Calculated properties

As measured, C1 Re2 (P63/mmc) has a bulk modulus of 375 GPa (single crystal, single-crystal XRD under compression). At the revPBE+D3 level, C1 Re2 (P6₃/mmc, No. 194) shows a bulk modulus of 428 GPa.

Measurements on O4 Tb1 V1 (I41/amd) find a bulk modulus of 122 GPa (zircon, powder, 300 K, high-pressure synchrotron XRD). At the optB86b-vdW level, O4 Tb1 V1 (I4₁/amd, No. 141) shows a bulk modulus of 138 GPa.

When Mg(OH)2 (P-3m1) is measured, the bulk modulus is 42 GPa (quasi-hydrostatic compression). According to HSE06+D3, Reuss's bound, as under hydrostatic pressure, brucite Mg(OH)2 (P-3m1) has a bulk modulus of 55 GPa.

Experiment gives InAs (F-43m) a bulk modulus of 60 GPa (zincblende). At the HSEsol level, zinc-blende InAs (F-43m) shows a bulk modulus of 63 GPa.

Experiment gives Al1 C3 Ta4 (P63/mmc) a bulk modulus of 261 GPa (powder, anvil cell compression). According to vdW-DF3-opt2, Al1 C3 Ta4 (P6₃/mmc, No. 194) has a bulk modulus of 243 GPa.

Measurements on CoAl (Pm-3m) find a bulk modulus of 162 GPa (CsCl type). At the LAK level, B2 CoAl shows a bulk modulus of 133 GPa.

Experimentally, Eu (bcc, Im-3m) has a bulk modulus of 8.3 GPa (300 K). At the revPBE+D3 level, Eu (Im3̄m, No. 229) shows a bulk modulus of 15 GPa.

According to vdW-DF-cx, Reuss's bound, as under hydrostatic pressure, PbFeO(BO3) (Pnma) has a bulk modulus of 72 GPa.

Experiment gives K2Ca(CO3)2 (R-3m) a bulk modulus of 48.8 GPa (single crystal, 298 K, single-crystal synchrotron XRD in helium to 6 GPa). According to RPBE, Reuss's bound, as under hydrostatic pressure, K2Ca(CO3)2 (R-3m) has a bulk modulus of 23 GPa.

In the lab, FeTiO3 (R-3) shows a bulk modulus of 177 GPa (ilmenite, isothermal, K' fixed at 4, high-pressure X-ray diffraction). At the PBE+U, under hydrostatic pressure level, ilmenite FeTiO3 (R-3) shows a bulk modulus of 160 GPa.

Experiment gives BaO (Fm-3m) a bulk modulus of 68.5 GPa. According to PET-OMat, Reuss's bound at 300 K, on a structure that the potential relaxed and DFT didn't, rock-salt BaO (Fm3̄m, No. 225) has a bulk modulus of 60 GPa.

When As2Te3 (C2/m) is measured, the bulk modulus is 24 GPa (powder, high-pressure X-ray diffraction). According to optB88-vdW, Reuss's bound, as under hydrostatic pressure, monoclinic As₂Te₃ has a bulk modulus of 23 GPa.

In experiments on RbBr (Fm-3m), the bulk modulus is 13.2 GPa (ultrasonic). At the rev-vdW-DF2 level, NaCl-type RbBr shows a bulk modulus of 14 GPa.

In the lab, Mg3Bi2 (P-3m1) shows a bulk modulus of 38.4 GPa (resonant ultrasound spectroscopy). According to MS2, α-Mg₃Bi₂ has a bulk modulus of 41 GPa.

At the HSEsol level, chalcopyrite ZnGeAs₂ (I4̄2d, No. 122) shows a bulk modulus of 75 GPa.

Experiment gives C (Fd-3m) a bulk modulus of 420 GPa (diamond, single crystal). At the LAK level, C (Fd3̄m, No. 227) shows a bulk modulus of 438 GPa.

According to r2SCAN0, O3 Sc1 Sm1 (Pnma, No. 62) has a bulk modulus of 186 GPa.

Experimentally, RbTi2(PO4)3 (R-3c) has a bulk modulus of 104 GPa (R-3c, single crystal, high-pressure single-crystal XRD). At the MS2 level, NZP-type RbTi₂(PO₄)₃ shows a bulk modulus of 126 GPa.

In experiments on Ti5Si3 (P63/mcm), the bulk modulus is 140 GPa (single crystal, Hill average of elastic constants measured by resonance). At the RPBE level, hexagonal Ti₅Si₃ shows a bulk modulus of 133 GPa.

Experimentally, LaGaO3 (Pnma) has a bulk modulus of 165 GPa (second-order Birch-Murnaghan fit to published V-P data). According to r2SCAN0, orthorhombic LaGaO₃ (Pnma, No. 62) has a bulk modulus of 194 GPa.

As measured, Na2Mg(CO3)2 (R-3) has a bulk modulus of 68.6 GPa (single crystal, synchrotron single-crystal XRD in a diamond-anvil cell). At the optB88-vdW, Reuss's bound, as under hydrostatic pressure level, eitelite Na₂Mg(CO₃)₂ shows a bulk modulus of 72 GPa.

According to LDA, ReB4 (P63/mmc) has a bulk modulus of 336 GPa.

As measured, BaSe (Fm-3m) has a bulk modulus of 41.5 GPa. According to PBEsol, Reuss's bound at 300 K, on the crystal relaxed again in that, B1 BaSe has a bulk modulus of 38 GPa.

Experimentally, MnFe2O4 (Fd-3m) has a bulk modulus of 185 GPa (spinel). At the PBE+D3 level, spinel MnFe2O4 (Fd-3m) (remark: D3 may have made this false) shows a bulk modulus of 158 GPa.